| Formula | Space group | System | Functional | Remark | Result | measured |
|---|---|---|---|---|---|---|
| hexagonal Na3Bi | P63/mmc | - | optB88-vdW | - | lowest zone-center optical phonon frequency (negative if imaginary) 35.80 cm-1 | - |
| BiCl | C2/m | - | LDA | - | V/N 29.1 A^3/atom | - |
| Ti2CrMoAl12 | P4/mmm | - | revPBE | - | magnetization M 0.11 μ_B/atom | - |
| LiBO2 | P21/c | at 6 GPa | PBEsol | - | V/N 8.0 A^3/atom | LiBO2 (P21/c) at ambient pressure: volume = 9.26 Å³/atom (diffraction) |
| rhombohedral Pb2ZrTiO6 | R3m | - | PBE | - | ΔE_f -2.42 eV per atom | - |
| rhombohedral InAlAsSb | R3m | - | PBE+D3(BJ) | - | ΔE_f -0.18 eV per atom | - |
| wurtzite GaN | - | on the lattice of AlN | PBE | without LO-TO splitting | highest-frequency Γ mode without LO–TO splitting 747 cm-1 | unstrained GaN (P63mc): highest zone-centre phonon = 692 cm⁻¹ (300 K, inelastic x-ray scattering) |
| trigonal Rb3BiSbCl9 | P3m1 | - | PBEsol | - | hole effective mass (harmonic mean over directions) 1.150 mₑ | - |
| tetragonal CaPbTi2O6 | P4mm | +1.5% uniaxial strain along [110] | r2SCAN | - | hole effective mass (harmonic mean over directions) 0.544 mₑ | - |
| rhombohedral NbSiCSn | R3m | - | PBE | doubtful: it includes the strain energy of another functional's geometry | ΔE_f 0.38 eV per atom | - |
| hexagonal VN | P6_3/mmc | +0.5% biaxial strain in the (0001) plane | GFN1-xTB (tight binding) | - | V/N 7.8 A^3/atom | unstrained VN (Fm-3m): volume = 8.79 Å³/atom (diffraction) |
| trigonal Cs3As5O9 | P31m | - | HSE06@PBE | - | calculated bandgap 4.27 eV | - |
| orthorhombic GaAlAsSb | Pmm2 | - | optB88-vdW | without LO-TO splitting | highest-frequency Γ mode without LO–TO splitting 333 cm-1 | - |
| MoP | P-6m2 | +2.4% biaxial strain in the (0001) plane | PBEsol | - | density of states N(E) averaged over approximately E_F ± 0.2 eV 0.452 states/eV per atom; average Fermi velocity 5.562 10⁵ m/s; E(ε) − E(0) 19.14 meV atom⁻¹; mean in-plane stress (negative in compression) 8.788 GPa | - |
| InI3 | - | free-standing 2D crystal | rSCAN | - | calculated bandgap 2.20 eV | - |
| NbFeSb | F-43m | +3% uniaxial strain along [001] | PBE | - | calculated bandgap 0.41 eV | unstrained NbFeSb (F-43m): band gap = 0.41 eV (room-temperature FTIR reflectance) |